DFT results

Q: What does DFT-PBE give for GaAlP2 (P-4m2) (+2% biaxial strain in the (001) plane, other dimensions held)?
A: The mean distance to the nearest neighbour is 2.413 Å, the shortest distance from P to its first shell of neighbours is 2.411 Å and the longest distance from P to its first shell of neighbours is 2.422 Å.

Task: estimate the PBE0@PBE result for Ga₅AlP₆ (No. 8).
Answer: calculated band gap 2.92 eV

Q: What does PW91 give for Ru3Ir2Co (P-3m1) (-0.75% uniaxial strain along [0001])?
A: The net moment is 0.22 μB/atom.

Task: estimate the WC result for IrPtNi₂Si₄ (No. 6).
Answer: density of states within about 0.2 eV of the Fermi level 0.275 states/eV per atom

Q: What does PBE0@PBE give for defect chalcopyrite HgGa₂Se₄ (No. 82)?
A: The calculated band gap is 2.45 eV.
As measured, it has a band gap of 1.95 eV (300 K, unpolarized, optical absorption).

Q: What does hybrid DFT (HSE06) give for Sn₃SiS₂Se₆ (No. 164) (on the lattice of Sn3GeS2Se6)?
A: The calculated band gap is 0.96 eV.

Q: What does rev-vdW-DF2 give for SnPb₃O₄ (No. 107) (+1.2% biaxial strain in the (001) plane)?
A: The calculated band gap is 1.01 eV.

Q: What does DFT-PBEsol give for SrCu₃AuSb₂ (No. 160)?
A: The density of states within about 0.2 eV of the Fermi level is 0.295 states/eV per atom.

Q: What does PBE+D3(BJ) give for GaS (No. 160) (+1.2% uniaxial strain along [0001])?
A: The lattice constant a is 3.585 Å, the lattice constant c is 23.30 Å, the density is 3.910 g/cm³, the mean distance to the nearest neighbour is 2.341 Å, the shortest distance from S to its first shell of neighbours is 2.341 Å and the longest distance from S to its first shell of neighbours is 2.341 Å.
When unstrained GaS (3-layer polytype, R3m) is measured, a = 3.601, c = 23.38 Å (powder, X-ray diffraction). When unstrained GaS (P63/mmc) is measured, the density is 3.86 g/cm³ (298 K).

Q: What does DFT-PBEsol give for Ta2V2TiC5 (I4/mmm)?
A: The volume is 10.0 Å³/atom.

Q: What does DFT-PBE give for Ti₄InAlC₂ (No. 187)?
A: The volume is 14.6 Å³/atom.

Task: estimate the DFT-PBE result for TiW₂ (No. 139).
Answer: density of states within about 0.2 eV of the Fermi level 0.982 states/eV per atom, mean Fermi velocity 4.227 10⁵ m/s, shear modulus (Hill average) 58.36 GPa, Young's modulus (Hill average) 160.4 GPa, elastic constant C11 329.8 GPa and elastic constant C12 160.0 GPa

Q: What does DFT (r2SCAN) give for cubic BaF₂ (No. 225)?
A: The volume is 19.8 Å³/atom.
When it is measured, the volume is 19.86 Å³/atom (diffraction).

Q: What does DFT-PBEsol give for K2InBiI6 (Fm-3m) (at 1.5 GPa)?
A: The volume is 43.3 Å³/atom.

Q: What does BLYP give for W6RhPt (P4/mmm)?
A: The energy of formation is 0.06 eV/atom.

Task: estimate the DFT-PBEsol result for Ba₂ZnN₂ (No. 139) (-1% biaxial strain in the (100) plane).
Answer: energy relative to the unstrained cell 1.819 meV/atom and mean in-plane stress, positive in tension -1.255 GPa

Task: estimate the SevenNet-0 (machine-learned potential) result for MgHg₅S₃Se₃ (No. 156).
Answer: bulk modulus 45 GPa

Task: estimate the DFT (r2SCAN) result for WTiO₄ (No. 65) (remark: doubtful: it includes the strain energy of another functional's geometry).
Answer: energy of formation -2.62 eV/atom

Task: estimate the DFT-PBEsol result for ZnGeN₂ (No. 156) (on the lattice of ZnSnN2).
Answer: bulk modulus 68 GPa

Task: estimate the DFT-PBE result for HgZnS₂ (No. 8).
Answer: hole mass (harmonic mean over directions) 0.175 m_e

Q: What does DFT (r2SCAN) give for CaSrTi₂O₆ (No. 123)?
A: The energy of formation is -3.46 eV/atom.

Task: estimate the PET-OMAD-S (machine-learned potential) result for wurtzite BN (-1.2% biaxial strain in the (0001) plane).
Answer: lowest optical phonon at the zone centre (negative if imaginary) 447.2 cm⁻¹

Task: estimate the MACE-MPA-0 (machine-learned potential) result for Ge₅SiN₈ (No. 82).
Answer: energy of formation -0.19 eV/atom

Q: What does DFT (r2SCAN) give for ScNbH₂ (No. 47) (+0.8% uniaxial strain along [100])?
A: The volume is 11.7 Å³/atom.

Q: What does DFT (r2SCAN) give for 15R-SiC (R3m) (remark: without LO-TO splitting)?
A: The top optical phonon is 945 cm-1.
When it is measured, the highest zone-centre phonon is 965 cm⁻¹ (15R, Raman).

Task: estimate the DFT-PBE result for CoRuAl₂ (No. 123).
Answer: volume 12.7 Å³/atom

Q: What does DFT-PBEsol give for Cs₂Pb₂Cl₃Br₃ (No. 8) (+1.6% biaxial strain in the (100) plane, other dimensions held)?
A: The hole mass (harmonic mean over directions) is 0.210 m_e.

Task: estimate the PET-OMAD-S (machine-learned potential) result for HfTiSiGe (No. 47).
Answer: volume 16.3 Å³/atom

Q: What does rev-vdW-DF2 give for a 2D sheet of CNH₆F (remark: doubtful)?
A: The ionization energy is 7.69 eV.

Task: estimate the DFT (LDA) result for RuCo₃Si₈ (No. 12) (at 5 GPa).
Answer: calculated band gap 0.00 eV

Task: estimate the SevenNet-0 (machine-learned potential) result for PbZnSeTe (No. 160).
Answer: lowest optical phonon at the zone centre (negative if imaginary) 27.36 cm⁻¹

Task: estimate the SevenNet-0 (machine-learned potential) result for Ga₅P₄As (No. 119).
Answer: volume 21.3 Å³/atom